barium antimonide BaSb$_2$ in P2$_1$/m, #11, +1.5% biaxial strain in the (001) plane / DFT-LDA / V/N: 34 Å³/atom
ordered InSe$_{0.5}$S$_{0.5}$ in P$\bar{6}$m2, #187 / PET-OMAD-S+D3(BJ) (machine-learned potential) (remark: without LO-TO splitting) / top zone-centre optical mode: 283 1/cm
indium scandium fluoride InSc$_2$F$_9$ in Cmmm, #65 / DFT (PBE) (remark: doubtful) / hole effective mass (harmonic mean over directions): 4.109 m_e
wüstite (FeO), +1% biaxial strain in the (001) plane / LAK / net magnetic moment μ: 2.0 μ_B/atom
zirconium chromium nitride ZrCrN$_2$ in P$\bar{6}$m2, #187 / MACE-MPA-0 (machine-learned potential) / lowest zone-center optical phonon frequency (negative if imaginary): 169.5 1/cm
Pb$_4$MnS$_2$Te$_3$ in C2/m, #12 / DFT (PBEsol) / largest local spin magnetic moment μ$_{spin}$: 4.192 μB
lithium silver chloride Li$_4$AgCl$_5$ in R$\bar{3}$m, #166 / DFT (PBE) / average electron effective mass: 0.72 m_e
intermetallic AuLi in Pm$\bar{3}$m, #221, on the lattice of PdLi / DFT (PBEsol) (remark: doubtful) / mean Fermi speed: 8.925 10⁵ m/s
cadmium zinc oxide CdZn$_2$O$_3$ in P3m1, #156, -2% biaxial strain in the (0001) plane / MACE-MPA-0 (machine-learned potential) / V/N: 14 Å³/atom
bismuth vanadium oxide BiVO$_4$ in Pbcn, #60 / r2SCAN meta-GGA / V/N: 13 Å³/atom [measured: volume = 13.51 Å³/atom (diffraction)]
WMo3 in P2/m, +3% biaxial strain in the (001) plane / EAM (force field) / elastic strain energy: 40.88 meV atom⁻¹ / average in-plane stress (σ$_{xx}$ + σ$_{yy}$)/2 (tensile > 0): 13.45 GPa
titanium iron tin carbide Ti$_2$Fe$_4$SnC in P4/mmm, #123, -1.2% biaxial strain in the (100) plane / PET-OMat-S (machine-learned potential) / V/N: 12 Å³/atom
rock-salt VN in Fm$\bar{3}$m, #225 / DFT (PBE) / K$_0$: 315 GPa [measured: VN (Fm-3m): bulk modulus = 267.7 GPa (film, from elastic constants measured by line-focus acoustic microscopy)]
In$_2$GaPSb$_2$ in I$\bar{4}$m2, #119 / DFT (PBEsol) / E$_f$: -0.1 eV atom⁻¹
9R-BaMnO3 in R-3m / DFT (PBEsol) (remark: not the ground state) / density ρ: 6.224 g/cc / average nearest-neighbour interatomic distance: 2.086 Å / lattice parameter a: 5.648 Å / cell length c: 20.88 Å / shortest interatomic distance involving Mn: 1.892 Å [measured: a = 5.663, c = 20.955 Å (diffraction); BaMnO3 (β, hexagonal, P63/mmc): density = 6.07 g/cm³ (pycnometry)]
ordered In$_{0.5}$Al$_{0.5}$N in P3m1, #156 / DFT (PBE) (remark: without LO-TO splitting) / top zone-centre optical mode: 690 1/cm
ZrSiC$_2$ in P6$_3$mc, #186 / DFT (PBE) (remark: without LO-TO splitting) / top zone-centre optical mode: 784 1/cm
Zn$_4$ZrN$_2$As$_2$ in P4/mmm, #123 / DFT (PBEsol) / lowest zone-center optical phonon frequency (negative if imaginary): -43.24 1/cm
ordered Mg$_{0.5}$Zn$_{0.5}$O in P3m1, #156, +2.4% biaxial strain in the (0001) plane, other dimensions held / PET-OMat-S+D3(BJ) (machine-learned potential) / lowest zone-center optical phonon frequency (negative if imaginary): 136.3 1/cm
MgCdZnO3 in P3m1, +0.75% uniaxial strain along [1-100] / DFT (PBE) / average electron effective mass: 0.19 m_e
lanthanum yttrium aluminum oxide La$_2$YAl$_3$O$_9$ in Cmmm, #65 / DFT (PBE) / average electron effective mass: 0.53 m_e
CsAu3O2 in P-3m1, -2.25% biaxial strain in the (10-10) plane / PBE+D3 / computed electronic band gap: 1.7 eV
VW2NbS8 in Pmm2, +2% uniaxial strain along [100], other dimensions held / PBE+D3(BJ) (remark: doubtful) / largest local spin magnetic moment μ$_{spin}$: 0.853 μB
WSeTe, ultrathin sheet / HSEsol (remark: doubtful) / electron affinity (EA): 3.2 eV